Simulation summary

Task: estimate the HSE06+BSE result for CdSiN2 (I-42d).
Answer: refractive index at 589 nm with excitons 2.443

Q: What does LDA give for tetragonal intermetallic NbMo₅Pt₂ (No. 115)?
A: The density of states within about 0.2 eV of the Fermi level is 1.140 states/eV per atom.

Q: What does HISS give for orthorhombic barium aluminum tantalate (Ba₂AlTaO₆) (No. 47) (on the lattice of Pb2AlTaO6)?
A: The calculated band gap is 3.1 eV.

Task: estimate the sX-LDA result for InS (P63/mmc).
Answer: volume 26 Å³ per atom
Experiment gives InS (Pnnm) a volume of 23.29 Å³/atom (diffraction).

Q: What does r2SCAN give for rhombohedral barium gold silicide (Ba₂AuSi) (No. 160)?
A: The volume is 40 Å³ per atom.

Q: What does HSE06 give for hexagonal Sc₂CSe (No. 194)?
A: The volume is 16 Å³ per atom.

Q: What does r2SCAN give for tetragonal silver indium gallium telluride (Ag₂InGaTe₄) (No. 82) (at 4 GPa)?
A: The lowest optical phonon at the zone centre (negative if imaginary) is 14.92 cm⁻¹.

Q: What does HSE06 give for tetragonal intermetallic Ta₄MoW₅ (No. 123)?
A: The calculated band gap is 0.0 eV.

Q: What does LDA give for orthorhombic caesium nitrate (CsNO₃) (No. 59)?
A: The calculated band gap is 3.1 eV.

Task: estimate the rVV10 result for orthorhombic CoTeI (No. 59) (+1.6% uniaxial strain along [100]).
Answer: volume 27 Å³ per atom

Q: What does PBEsol give for tetragonal intermetallic LaTaNbAu₂ (No. 119)?
A: The calculated band gap is 0.0 eV.

Q: What does r2SCAN give for trigonal In₂Al₂AsBi₃ (No. 156) (remark: without LO-TO splitting)?
A: The top optical phonon is 336 cm⁻¹.

Task: estimate the PBEsol result for HfO2 (P42/nmc).
Answer: static permittivity 82
Measurements on HfO2 (phase not stated) find a static permittivity of 24.

Task: estimate the PET-OMAD-S (machine-learned potential) result for Al2SnS (I-42d).
Answer: bulk modulus 54 GPa

Task: estimate the PBEsol result for orthorhombic strontium lead oxide (Sr₃PbO₄) (No. 38) (+1.5% biaxial strain in the (100) plane).
Answer: volume 17 Å³ per atom

Q: What does MACE-MPA-0+D3(BJ) (machine-learned potential) give for triclinic ZnScGaSeS₂Te (No. 1)?
A: The shear modulus (Hill average) is 13.08 GPa, the Young's modulus (Hill average) is 35.03 GPa, the highest zone-centre vibration of the computed cell is 331.2 cm⁻¹, the energy of mixing from ZnScGaSe3Te and ZnScGaS3Te in the P1 structure is -0.091 meV/atom, the Poisson's ratio (Hill average) is 0.339 and the longitudinal speed of sound in a polycrystal is 3.561 km/s.